DFT results

At the DFT (PBEsol) level, TiIn₂AlO₆ in R3 (+2% biaxial strain in the (0001) plane) shows a volume of 11 Å³/atom.
Experiment gives C18H4Cl4N4S4 (P-1) at ambient pressure a volume of 13.47 Å³/atom (93 K, diffraction). At the rVV10 level, C₁₈H₄Cl₄N₄S₄ in P1̄ (at 2 GPa) shows a volume of 12 Å³/atom.
According to r2SCAN+SOC, La₂InO₂ in I4/mmm (-1.6% biaxial strain in the (001) plane) has a volume of 24 Å³/atom.
At the PET-OMat-S (machine-learned potential) level, NbWCo6 in P-3m1 shows a volume of 12 Å³/atom.
According to PET-OMAD-S (machine-learned potential), TiVGe₂ in Pmm2 (+1.5% biaxial strain in the (100) plane) has a volume of 15 Å³/atom.
According to rigid-ion Morse (force field), Ca₂Ti₂SnO₈ in C2/m (-1.5% uniaxial strain along [001]) has a volume of 13 Å³/atom.
At the SevenNet-l3i5 (machine-learned potential) level, NbRu3 in I4/mmm shows a volume of 15 Å³/atom.
According to DFT (r2SCAN), ordered In₀.₈Al₀.₂P₀.₈Sb₀.₂ in Imm2 (at 1 GPa) has a volume of 26 Å³/atom.
At the DFT (r2SCAN) level, hexagonal Mn₃Ge in P6₃/mmc (+1.5% uniaxial strain along [0001]) shows a volume of 14 Å³/atom.
Experiment gives unstrained TiRu (Pm-3m) a volume of 14.47 Å³/atom (diffraction). According to DFT (PBEsol), B2 TiRu in Pm3̄m (-1% uniaxial strain along [111]) has a volume of 14 Å³/atom.
According to DFT (PBEsol), Cu₃Ag₃In₂ in R3̄m (-1.5% biaxial strain in the (10-10) plane) has a volume of 16 Å³/atom.
According to DFT (r2SCAN), Nb₄Mo₃Ru in Pmmm (+1% biaxial strain in the (001) plane) has a volume of 17 Å³/atom.
According to DFT (PBEsol), Pb₆S₂SeTe₃ in Pmmm (+1.5% biaxial strain in the (001) plane) has a volume of 31 Å³/atom.
At the hybrid DFT (HSE06) level, LaGaH₆ in R3̄m shows a volume of 9 Å³/atom.
According to PET-MAD-S 1.6+D3(BJ) (machine-learned potential), MgZn3Se4 in P-43m has a volume of 23 Å³/atom.
Experimentally, PbHfO3 (Pbam) has a volume of 14.12 Å³/atom (diffraction). At the DFT (PBEsol) level, PbHfO₃ in R3c shows a volume of 14 Å³/atom.